Task: estimate the SevenNet-l3i5 (machine-learned potential) result for Li2HCl [R-3m, No. 166].
Answer: E_form -1.03 eV/atom

Q: What does PET-OMat-S (machine-learned potential) give for InGaAlSb3 [P3m1, No. 156]?
A: The E_form is -0.12 eV/atom.

Q: What does GGA-PBE give for germanium difluoride (GeF2) [P212121, No. 19] (remark: doubtful: it includes the strain energy of another functional's geometry)?
A: The E_form is -2.08 eV/atom.
Measurements on it find a formation enthalpy of -157.35 kcal/mol (298 K).

Task: estimate the PET-OMAD-S+D3(BJ) (machine-learned potential) result for defect stannite zinc thiogallate.
Answer: E_form -0.84 eV/atom

Q: What does GGA-PBEsol give for vanadium dioxide (VO2) [Pnma, No. 62]?
A: The E_form is -2.43 eV/atom.
Measurements on V2O4 (alpha, P21/c) find a formation enthalpy of -1427.2 kJ/mol (298 K).

Q: What does PBE+D3 give for TlGaSSe [P3m1, No. 156] (remark: doubtful: it includes the strain energy of another functional's geometry)?
A: The E_form is -0.38 eV/atom.

Q: What does GGA-PBE give for YAgOS [P3m1] (remark: doubtful: it includes the strain energy of another functional's geometry)?
A: The E_form is -1.47 eV/atom.

Task: estimate the GGA-PBE result for Nb5TiN6 [P-3m1, No. 164].
Answer: E_form -1.12 eV/atom

Q: What does SevenNet-l3i5+D3(BJ) (machine-learned potential) give for germanium nitride (Ge3N4) [I-43d, No. 220]?
A: The E_form is -0.16 eV/atom.
Experiment gives Ge3N4 (phase not stated) a formation enthalpy of -0.0933 eV/atom.

Q: What does GGA-PBEsol give for Ba2TiFeO6 [P4/mmm, No. 123]?
A: The E_form is -2.62 eV/atom.

Q: What does rev-vdW-DF2 give for GeSb2S4 [I-4m2, No. 119]?
A: The E_form is -0.26 eV/atom.

Q: What does GGA-PBE give for LuS [F-43m]?
A: The E_form is -1.49 eV/atom.
Experiment gives LuS (Fm-3m) a formation enthalpy of -416.6 kJ/mol, or -2.159 eV/atom (powder, 298 K, Knudsen effusion mass spectrometry with Gibbs-Duhem integration).